{"compound": "Na2YS2F", "space_group": "#65", "method": "r2SCAN", "V/N [A^3/atom]": 21.8}
{"compound": "Ta3Ge4Si2", "space_group": "#21", "method": "r2SCAN", "theoretical band gap [eV]": 0.00}
{"compound": "Ge2STe", "space_group": "#160", "system": "(10-10)-plane biaxial strain: +1%", "method": "PBE", "V/N [A^3/atom]": 25.2}
{"compound": "Nb3V3C4", "space_group": "#99", "system": "P = 2.5 GPa", "method": "PBEsol", "density of states within about 0.2 eV of the Fermi energy [states/eV per atom]": 0.787, "electron spin polarization in an energy window around EF [%]": -8.36, "largest local spin magnetic moment μ_spin [μ_B]": 0.413}
{"compound": "MoSSe", "space_group": "#186", "method": "LDA", "V/N [A^3/atom]": 18.2}
{"compound": "Zn6P3BrCl2", "space_group": "P31m", "method": "PBE+D3(BJ)", "unit-cell parameter a [Å]": 6.863, "cell length c [Å]": 6.653, "density ρ [g/cm3]": 3.892, "mean nearest-neighbour (NN) spacing [Å]": 2.346}
{"compound": "TaW2Mo", "space_group": "#12", "system": "C2/m ordered phase, 67% dissimilar pairs", "method": "r2SCAN", "formation energy [eV per atom]": -0.09}
{"compound": "CdZnPbGeO6", "space_group": "#146", "system": "lattice fixed to that of CdZnSnGeO6", "method": "HSE06@PBE", "theoretical band gap [eV]": 2.27}
{"compound": "Se", "space_group": "P3121", "system": "at 1.5 GPa", "expt.": "Se (P3121) at ambient pressure: a = 4.35, c = 4.95 Å (286 K); Se (phase not stated) at ambient pressure: density = 4.79 g/cm³ (given as specific gravity)", "method": "PBE+D3(BJ)", "unit-cell parameter a [Å]": 3.937, "cell length c [Å]": 5.148, "density ρ [g/cm3]": 5.692, "mean nearest-neighbour (NN) spacing [Å]": 2.455, "avg. NN distance at the Se site (6 neighbors) [Å]": 2.879}
{"compound": "Be3B2O6", "space_group": "P42/mnm", "method": "LDA", "theoretical smallest valence-to-conduction band gap at the same k-point [eV]": 7.775}
{"compound": "CuAl4", "space_group": "#166", "method": "MACE-MPA-0 (machine-learned potential)", "lowest ω_opt(Γ) (< 0 if imaginary) [cm⁻¹]": 76.12}
{"compound": "rock-salt SrSe", "expt.": "volume = 30.23 Å³/atom (diffraction)", "method": "CHGNet 0.3.0+D3(BJ) (machine-learned potential)", "V/N [A^3/atom]": 30.1}
{"compound": "TaNbCN", "space_group": "P4/mmm", "system": "+2.4% biaxial strain in the (100) plane", "method": "PET-MAD-S 1.6 (machine-learned potential)", "total energy per atom referenced to zero strain [meV atom⁻¹]": 15.92, "mean in-plane stress σ∥ (positive = tensile) [GPa]": 9.393}
{"compound": "AuCr2CoO4", "space_group": "C2/m", "method": "MACE-MPA-0 (machine-learned potential)", "V/N [A^3/atom]": 12.2}
{"compound": "hcp Mo", "expt.": "Mo (Im-3m): volume = 15.59 Å³/atom (diffraction)", "method": "MACE-MPA-0 (machine-learned potential)", "V/N [A^3/atom]": 16.2}
{"compound": "Zr2Nb3C2N3", "space_group": "#160", "system": "P = 12 GPa", "method": "r2SCAN", "unit-cell parameter a [Å]": 3.158, "cell length c [Å]": 38.51, "density ρ [g/cm3]": 7.898, "mean nearest-neighbour (NN) spacing [Å]": 2.209, "smallest first-neighbour distance of nitrogen [Å]": 2.218, "longest center-to-vertex distance in the N coordination polyhedron [Å]": 2.286}
{"compound": "NdCo2Ge", "space_group": "#62", "method": "PBE", "unit-cell parameter a [Å]": 7.366, "unit-cell edge length b [Å]": 6.366, "cell length c [Å]": 5.729}
{"compound": "Mo4Se5S3", "space_group": "Cm", "system": "+0.5% uniaxial strain along [010]", "method": "r²SCAN+D3(BJ)", "unit-cell parameter a [Å]": 11.24, "unit-cell edge length b [Å]": 6.538, "cell length c [Å]": 7.439, "density ρ [g/cm3]": 6.175, "mean nearest-neighbour (NN) spacing [Å]": 2.452, "smallest first-neighbour distance of molybdenum [Å]": 2.398}
{"compound": "TaZr4Ti3Si8", "space_group": "Pm", "method": "PBE", "V/N [A^3/atom]": 16.4}
{"compound": "ZrVN2", "space_group": "#166", "system": "P = 6 GPa", "method": "LDA", "density of states within about 0.2 eV of the Fermi energy [states/eV per atom]": 0.470, "avg. Fermi velocity vF [10⁵ m/s]": 4.623}
{"compound": "MoSnSi", "space_group": "#153", "method": "PBEsol", "unit-cell parameter a [Å]": 4.905, "cell length c [Å]": 7.004, "density ρ [g/cm3]": 8.286, "mean nearest-neighbour (NN) spacing [Å]": 2.716, "smallest first-neighbour distance of molybdenum [Å]": 2.704, "longest center-to-vertex distance in the Mo coordination polyhedron [Å]": 2.898}
{"compound": "cubic perovskite KPbBr3", "method": "HSE06@PBE", "theoretical smallest valence-to-conduction band gap at the same k-point [eV]": 2.234}
{"compound": "NiPSe3", "space_group": "#146", "system": "(0001)-plane biaxial strain: -0.75%", "method": "LDA", "largest local spin magnetic moment μ_spin [μ_B]": 0.907}
{"compound": "Ni3Sb", "space_group": "#59", "method": "PBE", "longest center-to-vertex distance in the Ni coordination polyhedron [Å]": 2.701}